Simulation summary

1. Sc$_5$Sb$_3$PSe [Cm]: DFT (PBEsol) density of states within about 0.4 eV of the Fermi energy 0.301 states/eV per atom, mixing energy relative to Sc$_5$Sb$_4$Se and Sc$_5$P$_4$Se in the I4/m structure 30.38 meV per atom
2. BaInSb [Pnma], point defect Ge$_\text{Sb}$, 1/8 substitution: r²SCAN+D3(BJ)-ATM+SOC (remark: doubtful: it includes the strain energy of another functional's geometry) ΔE$_{sub}$ 0.96 eV
3. Mg$_2$CdZnTe$_4$ [Cm], neutral point defect Mg$_\text{Cd}$, 32 atoms per supercell, pure elements as reference: SevenNet-0 (machine-learned potential) defect formation enthalpy ΔH$_f$ -0.83 eV
4. Sc$_4$RhPt$_2$Zn [R$\bar{3}$m]: PET-MAD-S 1.6 (machine-learned potential) formation enthalpy -1.09 eV/atom
5. MnFeSi$_2$ [P4/mmm], point defect Co$_\text{Fe}$, 1/8 substitution: hybrid DFT (HSE06) ΔE$_{sub}$ -1.42 eV
6. Co$_8$Ge [I4/mmm], neutral point defect H$_\text{i}$, calculated in a cell of 27 atoms: r²SCAN+rVV10 density of states within about 0.4 eV of the Fermi energy 0.805 states/eV per atom, spin polarization near the Fermi level -65.01 %, total spin moment m$_s$ of the cell 41.91 μB, highest spin moment of any atom 1.894 μB
7. HfTi$_2$Te$_6$, neutral point defect V$_\text{Hf}$ in a sheet, calculated in a cell of 36 atoms: WC electron work function 5.12 eV
8. SnGe$_6$Si [Cm], neutral point defect V$_\text{Ge}$ (site 6 of 6), 32 atoms per supercell, pure elements as reference: DFT-LDA defect formation enthalpy ΔH$_f$ 2.48 eV
9. YMn2B2 (100) [I4/mmm, tetragonal], thickness t = 6.9 Å: mBEEF net spin moment 0.93 μB/atom
10. Cu2CdGeS3Te [Cm], (010) surface, 15.8 Å film: r²SCAN-L EA 4.43 eV
11. BaCuAs [P6$_3$/mmc], neutral point defect Cu$_\text{i}$, 24 atoms per supercell, pure elements as reference: SG4 (remark: doubtful: it includes the strain energy of another functional's geometry) defect formation enthalpy ΔH$_f$ 1.84 eV
12. CdHg$_3$Se$_3$Te [R3m], point defect S$_\text{Te}$, 1/4 substitution: PBEsol0 calculated widest DOS gap near the Fermi level E$_F$ 0.754 eV, calculated ε(lowest unoccupied) − ε(highest occupied) 0.754 eV
13. copper aluminum selenide (101) surface [P4$_2$/m], 12.5 Å thick film: HSE12 calculated minimum direct energy gap 3.578 eV; vs measured: bulk CuAlSe2 (chalcopyrite, I-42d): band gap 2.7 eV (direct)
14. In$_3$AlP$_3$As [R3m], point defect Se$_\text{As}$ (next to 4 In), 1/6 substitution: DFT (r2SCAN) ΔE$_{sub}$ 0.46 eV
15. LaPdIn (10$\bar{1}$0) surface [P$\bar{6}$2m], 13.1 Å thick film: DFT (PBEsol) density of states within about 0.2 eV of the Fermi energy 0.822 states/eV per atom
16. HfNAt, P substituting for N in a sheet, 1 in 8: PET-MAD-S 1.6 (machine-learned potential) ΔE$_{sub}$ 3.31 eV
17. zinc aluminum selenide [P$\bar{4}$2m], point defect Cu$_\text{Zn}$, 1/8 substitution: DFT (PBEsol) total spin moment m$_s$ of the cell 0.999 μB, highest spin moment of any atom 0.224 μB
18. WTi$_2$Si$_2$C$_5$ [R3m], neutral point defect Si$_\text{W}$, 40 atoms per supercell, pure elements as reference: DFT (PBEsol) defect formation enthalpy ΔH$_f$ -0.83 eV
19. H2P2ZrO6 [P-3]: PET-OMat-S+D3(BJ) (machine-learned potential) cell volume per atom 12.4 A^3/atom; vs measured: H2P2ZrO6 (P-3m1): volume 12.89 Å³/atom (diffraction)
20. Cs$_4$KCuBi$_2$ [R$\bar{3}$m]: hybrid DFT (HSE06) cell volume per atom 46.7 A^3/atom
21. CaLa$_2$ZrO$_6$ [R$\bar{3}$]: MACE-MPA-0 (machine-learned potential) elastic stiffness coefficient c$_{44}$ 44.28 GPa, ν (Hill average) 0.246, longitudinal wave velocity of the polycrystalline aggregate 5.346 km/s, polycrystalline transverse sound velocity 3.103 km/s, Debye temperature from elastic constants 411.7 K
22. Au$_7$Ag$_2$ [P$\bar{3}$1m]: HISS (remark: doubtful) density of states within about 0.4 eV of the Fermi energy 0.273 states/eV per atom
23. PdAu$_4$ [I4/m]: rMS-RPBEl density of states within about 0.4 eV of the Fermi energy 0.333 states/eV per atom
24. MgZr$_4$Cu (101) surface [P4/mmm], 12.1 Å thick film: DFT (r2SCAN) mean nearest-neighbour (NN) spacing 2.939 angstrom, vertical distance between the film's topmost and bottommost nuclei 11.10 angstrom, minimum nearest-neighbour distance 2.777 angstrom
25. Ti$_6$CuGa$_2$ (10$\bar{1}$0) surface [P$\bar{6}$2m], 18.8 Å thick film: DFT (r2SCAN) calculated bandgap 0.00 eV
26. PdAg$_5$ [Cmmm]: DFT (r2SCAN) a 4.129 angstrom, lattice parameter b 11.94 angstrom, lattice constant c 4.094 angstrom
27. Cs2PtF6 [Fm-3m], (110) surface, 6.3 Å film: DFT (PBEsol) calculated minimum direct energy gap 2.749 eV
28. SrMg$_2$Zn$_2$Ge$_2$ [R$\bar{3}$m], point defect Sb$_\text{Ge}$, 1/8 substitution: TM density of states within about 0.4 eV of the Fermi energy 0.279 states/eV per atom
29. GaO [Immm], (010) surface, 9.9 Å film: r²SCAN+rVV10 surface energy 0.75 J/m²
30. Al$_7$P$_3$As$_4$ [R3m], neutral point defect V$_\text{P}$ (site 1 of 3), 56 atoms per supercell, pure elements as reference: hybrid DFT (HSE06) (remark: doubtful: it includes the strain energy of another functional's geometry) defect formation enthalpy ΔH$_f$ 4.38 eV
31. praseodymium orthoaluminate (11$\bar{2}$0) surface [R$\bar{3}$c], 5.3 Å thick film: DFT (PBEsol) mean nearest-neighbour (NN) spacing 1.930 angstrom, vertical distance between the film's topmost and bottommost nuclei 4.561 angstrom, minimum nearest-neighbour distance 1.819 angstrom
32. Ru2RhPt [P4mm], neutral Ru vacancy (next to 4 Rh and 8 Ru), 32-atom cell: DFT (r2SCAN) density of states within about 0.4 eV of the Fermi energy 1.135 states/eV per atom